First-principles data

Crystal  Symmetry  Case  Theory  Remark  Magnetic moment [μB per atom]  experiment
CoPt  P-3m1  ε_biax = +1% in the (0001) plane  LAK  -  1.2  unstrained CoPt (L1_0, P4/mmm): saturation moment per atom = 0.95 μB (sample only partially ordered, neutron diffraction)
HfTa4Fe  C2/m  -  rMS-RPBEl  -  0.0  -
CoPd  Pmma  ε_biax = +3% in the (001) plane  DFT-LDA  -  1.1  unstrained CoPd (Fm-3m): saturation moment per atom = 1.16 μB (extrapolated to 0 K and infinite field, magnetic induction)
Co3Al2  R-3m  uniaxial strain ε = -1.6% along [0001]  GGA-PBEsol  -  0.5  -
Co2CuAl  P4/mmm  in the Ru2CuAl lattice  mBEEF  -  0.7  -
NbFeAs  P-62m  -  PBEsol+SOC  not the ground state  0.2  -
CrTe2  C2/m  spin-parallel state  WC  -  0.8  CrTe2 (P-3m1): saturation moment per atom = 0.7 μB (magnetisation)
ZrMnIr  Imma  ε_biax = +1.5% in the (001) plane  DFT-LDA  -  0.0  -
Pt4NiCd  P4/mmm  -  PBEsol+SOC  doubtful  0.2  -
La2MnPd3P4  P-4m2  -  HISS  not the ground state  0.5  -
TiVSn2S8  P-3m1  -1.2% biaxial strain in the (0001) plane  HLE17  -  0.1  -
Ca3NiO4  R-3c  -  r²SCAN  -  0.2  -
Rh4NiCu5  P3m1  -  HSE  -  0.2  -
YFeSn  P4/nmm  on the lattice of YFeGe  r²SCAN  doubtful: the cells may be in different spin or electronic states, so their differences needn't come from the stated change  0.9  -
FeCoNi4  C2/m  -  r²SCAN  -  1.2  -
TaMnAl2  P4/mmm  -  GGA-PBEsol  -  0.5  -
VRe2  Fd-3m  -  SCAN+rVV10  -  0.5  -
Cs2FeBrF6  I4/mmm  uniaxial strain ε = +2.4% along [110]  r²SCAN  -  0.5  -
Sr8RuIrO12  R-3  -  HSE  -  0.1  -
WCo2Rh  I4/mmm  5 GPa  vdW-DF2  -  0.0  -
FeRh2In  P4/mmm  spin-parallel state  AM05  -  1.1  -
Mn2HfTeO8  Cmmm  ferromagnetically ordered  ωB97X  -  0.5  -
Mo3VS8  P-6m2  +1.5% (0001) biaxial strain, out-of-plane dimension fixed  HSE06+D3(BJ)  -  0.1  -
FeCuGa2  P4/mmm  -  PBEsol+SOC  -  0.4  -